First-principles data

[WC] VIr3 [Pm-3m]: DOS within ~0.2 eV of EF = 0.553 states/eV per atom, Fermi-surface average of vF = 4.766 10⁵ m/s
[MACE-MPA-0 (machine-learned potential)] rhombohedral ZnAg2La [No. 166]: cell volume per atom = 23.0 Å3/atom
[DFT (LDA)] hexagonal Nb4VN5 [No. 187]: formation energy = -1.55 eV/atom
[DFT-PBEsol] CuPt-type In0.5Al0.5P, -3% biaxial strain in the (0001) plane, other dimensions held: minimum optical phonon frequency ω_min at the Γ point (imaginary modes negative) = 65.07 1/cm
[DFT-PBEsol] monoclinic SnCsF2Br [No. 8], +0.75% uniaxial strain along [010] (remark: without LO-TO splitting): highest optical phonon frequency at Γ = 390 1/cm
[DFT-PBEsol] ZrPb [Cmcm]: cell volume per atom = 24.1 Å3/atom
[N12] Ag2CrInO4 [C2/m] (remark: not the ground state; doubtful: it includes the strain energy of another functional's geometry): formation energy = -1.10 eV/atom
[TM] Cr3SnGe2 [P6/mmm]: calculated bandgap energy = 0.00 eV
[DFT-PBEsol] tetragonal MgKRbH4 [No. 107], at 10 GPa (remark: without LO-TO splitting): highest optical phonon frequency at Γ = 1557 1/cm
[optB88-vdW] Cr2Ir [Cmcm]: cell volume per atom = 12.7 Å3/atom
[rSCAN] tetragonal Ca3PN3 [No. 123] (remark: doubtful: it includes the strain energy of another functional's geometry): formation energy = -0.88 eV/atom
[DFT-PBEsol] monoclinic InCuY [No. 12]: bulk modulus B0 = 82 GPa
[DFT-PBEsol] orthorhombic In2AgNi3Au2 [No. 21]: DOS within ~0.2 eV of EF = 0.563 states/eV per atom
[DFT (r2SCAN)] wurtzite boron phosphide, +1.5% biaxial strain in the (10-10) plane: length of lattice vector c = 5.369 Å, density = 2.901 g cm⁻³, average distance from each atom to its closest neighbor = 1.962 Å, min. B–1NN distance = 1.962 Å, longest B bond length in the first coordination shell = 2.007 Å, out-of-plane strain normal to (10-10) = -0.254 %; vs experimental value: unstrained BP (F-43m): density 2.9 g/cm³
[hybrid DFT (HSE06)] monoclinic Ni2Cl5F3 [No. 8] (remark: not the ground state; doubtful): cell volume per atom = 23.8 Å3/atom
[DFT (LDA)] trigonal Hf3C2F [No. 164]: formation energy = -1.39 eV/atom
[DFT-PBEsol] Mn3Ni [Pm-3m] (remark: doubtful): DOS within ~0.2 eV of EF = 1.342 states/eV per atom, Fermi-surface average of vF = 2.716 10⁵ m/s, isotropic shear modulus μ (Hill approximation) = 161.1 GPa, isotropic Young's modulus in the Voigt–Reuss–Hill (VRH) scheme = 409.5 GPa, elastic stiffness constant C11 = 433.2 GPa, elastic stiffness constant C12 = 231.0 GPa
[PET-OMat-S (machine-learned potential)] trigonal Mg2CaSb2 [No. 164]: cell volume per atom = 28.9 Å3/atom; vs experimental value: volume 28.51 Å³/atom (diffraction)
[r2SCAN+D3(BJ)] PbBrI [R-3m] (remark: without LO-TO splitting): highest optical phonon frequency at Γ = 134 1/cm
[hybrid DFT (HSE06)] monoclinic CoAsS4 [No. 12]: calculated bandgap energy = 0.70 eV
[HISS] tetragonal HgNa2SiS4 [No. 121]: calculated bandgap energy = 2.88 eV
[DFT-PBEsol] TaAu [Cmcm], on the lattice of TaPt: minimum optical phonon frequency ω_min at the Γ point (imaginary modes negative) = 68.69 1/cm
[DFT (LDA)] orthorhombic PdRb2O2 [No. 71]: aggregate shear-wave velocity VS = 2.269 km/s, Debye temperature (elastic) = 295.2 K
[DFT-PBEsol] tetragonal NiTi3 [No. 123]: cell volume per atom = 14.7 Å3/atom
[r2SCAN+D3(BJ)] monoclinic ordered HfSe1.5Te0.5 [No. 8], at 2 GPa: cell volume per atom = 25.3 Å3/atom
[WC] A15 AuNb3: cell volume per atom = 17.5 Å3/atom; vs experimental value: volume 17.73 Å³/atom (diffraction)
[DFT (r2SCAN)] orthorhombic SnAgScS3 [No. 36]: electron band mass = 0.55 m_0
[DFT (r2SCAN)] hexagonal AuScGe [No. 186], -1% uniaxial strain along [11-20]: cell volume per atom = 18.6 Å3/atom; vs experimental value: unstrained AuScGe (P63mc): volume 18.34 Å³/atom (diffraction)
[DFT-PBEsol] HfTiZn2 [P4mm], on the lattice of HfTiAg2 (remark: doubtful: differences from other cells or methods may come from unequal k-meshes, smearings or other settings; without LO-TO splitting): highest optical phonon frequency at Γ = 226 1/cm
[RS-DDH+SOC] MgSb2F8 [C2/m]: calculated bandgap energy = 7.90 eV
[DFT-PBEsol] rhombohedral AgNaF6 [No. 148], +1% uniaxial strain along [1-100]: ε(0) = 4.5
[hybrid DFT (HSE06)] double perovskite Ba2ScTaO6 [Fm-3m]: calculated minimum direct band gap = 4.673 eV; vs experimental value: band gap 4.66 eV (powder, diffuse reflectance)